r2SCAN+rVV10 gives TcCs2I5 (P4/mmm, no. 123) a volume of 46.8 Å3/atom.

r2SCAN meta-GGA gives LaAsF8 (C2/c, no. 15) a volume of 18.4 Å3/atom.

As measured, BiSrO2I (Cmcm) has a volume of 22.80 Å³/atom (diffraction). r2SCAN+rVV10 predicts that BiSrO2I (P2_1/m, no. 11) has a volume of 24.6 Å3/atom.

In the lab, LiI (Fm-3m) shows a volume of 27.00 Å³/atom (diffraction). r2SCAN meta-GGA gives rock-salt LiI a volume of 27.3 Å3/atom.

r2SCAN+rVV10 gives HgAgNaO2 (Cc, no. 9) a volume of 15.6 Å3/atom.

r2SCAN meta-GGA gives ZrBaN2 (P4/nmm, no. 129) a volume of 18.3 Å3/atom.

r2SCAN meta-GGA predicts that Cr3V3BP2 (P-62m, no. 189) has a volume of 11.1 Å3/atom.

r2SCAN meta-GGA predicts that Cs10Cu9Br6Cl14 (P-1) has a volume of 35.9 Å3/atom.